{"formula": "tetragonal intermetallic TaW5Nb2", "sg": "I4/mmm", "xc": "r2SCAN+SOC", "ΔHf [eV atom⁻¹]": -0.06}
{"formula": "trigonal V2SSeTe2", "sg": "P3m1", "xc": "LDA", "remark": "doubtful", "ΔHf [eV atom⁻¹]": -0.61}
{"formula": "HfPt2", "sg": "I4/mmm", "xc": "PBEsol", "ΔHf [eV atom⁻¹]": -1.01}
{"formula": "monoclinic Hf2TiTe3H6", "sg": "Cm", "xc": "MS-PBEl", "ΔHf [eV atom⁻¹]": -0.45}
{"formula": "Li4Rh4PbSi3", "sg": "I4mm", "xc": "OFR2", "remark": "doubtful: it includes the strain energy of another functional's geometry", "ΔHf [eV atom⁻¹]": -0.54}
{"formula": "tetragonal Ca3PtO4 (calcium platinum oxide)", "sg": "I4/mmm", "xc": "SOGGA11", "ΔHf [eV atom⁻¹]": -1.71}
{"formula": "rhombohedral MgCd3S2Se2", "sg": "R3m", "xc": "r2SCAN+D3(BJ)-ATM", "remark": "doubtful: it includes the strain energy of another functional's geometry", "ΔHf [eV atom⁻¹]": -0.98}
{"formula": "tetragonal intermetallic Mg3YZn4", "sg": "P4/mmm", "xc": "LDA", "remark": "doubtful: it includes the strain energy of another functional's geometry", "ΔHf [eV atom⁻¹]": -0.11}
{"formula": "tetragonal Ba2CrNbSO5", "sg": "I4mm", "xc": "HSE06", "remark": "not the ground state", "ΔHf [eV atom⁻¹]": -2.51}
{"formula": "Mg2ZnSe2Te", "sg": "I-4m2", "xc": "PET-OMat-S (machine-learned potential)", "ΔHf [eV atom⁻¹]": -0.92}
{"formula": "Ba3SrTaNbSe9", "sg": "P3m1", "xc": "WC", "remark": "doubtful: it includes the strain energy of another functional's geometry", "ΔHf [eV atom⁻¹]": -1.32}
{"formula": "cubic LiScNiSi (lithium scandium nickel silicide)", "sg": "F-43m", "xc": "HSE06", "ΔHf [eV atom⁻¹]": -0.70}
{"formula": "monoclinic Cu3TaSeS2Te", "sg": "Cm", "xc": "r2SCAN+D3(BJ)", "remark": "doubtful: it includes the strain energy of another functional's geometry", "ΔHf [eV atom⁻¹]": -0.58}
{"formula": "B2 PdCu", "sg": "Pm-3m", "xc": "r2SCAN", "ΔHf [eV atom⁻¹]": -0.13, "lab value": "formation enthalpy = -25.3 kJ/mol"}
{"formula": "orthorhombic SiGe3", "sg": "Cmcm", "xc": "revTPSS", "remark": "doubtful: it includes the strain energy of another functional's geometry", "ΔHf [eV atom⁻¹]": 0.02}
{"formula": "trigonal HfReS2Te2", "sg": "P3m1", "xc": "HSE06", "remark": "doubtful: it includes the strain energy of another functional's geometry", "ΔHf [eV atom⁻¹]": -0.54}
{"formula": "trigonal Li3YAs2 (lithium yttrium arsenide)", "sg": "P-3m1", "xc": "HSE06", "ΔHf [eV atom⁻¹]": -1.16}
{"formula": "tetragonal Sr2OTe", "sg": "P4/nmm", "xc": "PBEsol", "ΔHf [eV atom⁻¹]": -2.29}
{"formula": "tetragonal Hf3TiCN3", "sg": "P4mm", "xc": "BEEF-vdW", "remark": "doubtful: it includes the strain energy of another functional's geometry", "ΔHf [eV atom⁻¹]": -1.51}
{"formula": "tetragonal intermetallic CaScPt2Al", "sg": "I-4m2", "xc": "r2SCAN", "ΔHf [eV atom⁻¹]": -1.12}
{"formula": "orthorhombic Ag2SnSTe2", "sg": "Cmc2_1", "xc": "r2SCAN", "ΔHf [eV atom⁻¹]": -0.20}
{"formula": "ScKTe2", "sg": "P-421m", "xc": "rSCAN", "remark": "doubtful: it includes the strain energy of another functional's geometry", "ΔHf [eV atom⁻¹]": -1.21}
{"formula": "tetragonal In2GeO", "sg": "I-42d", "xc": "r2SCAN", "ΔHf [eV atom⁻¹]": -0.56}
{"formula": "orthorhombic intermetallic W2Ru3Ir3", "sg": "Amm2", "xc": "PBEsol", "ΔHf [eV atom⁻¹]": -0.28}
{"formula": "monoclinic GaScInN3 (gallium scandium indium nitride)", "sg": "P2/m", "xc": "r2SCAN", "ΔHf [eV atom⁻¹]": -0.68}
{"formula": "cubic MgHf3C (magnesium hafnium carbide)", "sg": "Pm-3m", "xc": "r2SCAN+SOC", "remark": "doubtful: it includes the strain energy of another functional's geometry", "ΔHf [eV atom⁻¹]": -0.40}
{"formula": "MgCdZn2Se3S", "sg": "Cm", "xc": "r2SCAN+D3(BJ)-ATM", "ΔHf [eV atom⁻¹]": -1.00}
{"formula": "tetragonal intermetallic MgPt2Al", "sg": "P4/mmm", "xc": "mBEEF", "ΔHf [eV atom⁻¹]": -1.14}
{"formula": "ScBiS3", "sg": "R3c", "xc": "PET-OMAD-S (machine-learned potential)", "ΔHf [eV atom⁻¹]": -1.15}
{"formula": "ScPt2Al3", "sg": "P6/mmm", "xc": "r2SCAN+SOC", "ΔHf [eV atom⁻¹]": -0.98}
{"formula": "orthorhombic KLi2Sb (potassium lithium antimonide)", "sg": "Pmmn", "xc": "PET-OMAD-S+D3(BJ) (machine-learned potential)", "ΔHf [eV atom⁻¹]": -0.60}
{"formula": "orthorhombic intermetallic MgZnZr2Bi2", "sg": "Imma", "xc": "PBEsol", "ΔHf [eV atom⁻¹]": -0.35}